First-principles data

GW (G0W0@PBE) run on 1T-hafnium diselenide (P-3m1, trigonal) finished: theoretical lowest direct band-gap energy E_dir = 2.087 eV [measured: smallest direct gap 2.02 eV (1T, reflectivity)]
GW (G0W0@PBE) run on ordered Ga0.25Al0.75N (Pm, monoclinic), (010) biaxial strain, ε = +2% finished: theoretical lowest direct band-gap energy E_dir = 4.758 eV [measured: Ga0.25Al0.75N (alloy, wurtzite, P63mc): band gap 5.25 eV (film, 300 K, deep-UV photoluminescence)]
DFT-r2SCAN run on ordered Sn0.2Ge0.1Si0.7 (R3m, rhombohedral) (remark: doubtful: the gap is so narrow that the bands may be crossed or inverted) finished: theoretical lowest direct band-gap energy E_dir = 0.140 eV
DFT (LDA) run on ordered Mg0.5Zn0.5O (P3m1, trigonal) finished: theoretical lowest direct band-gap energy E_dir = 1.808 eV [measured: Mg0.5Zn0.5O (alloy, P63mc): band gap 4.5 eV (film)]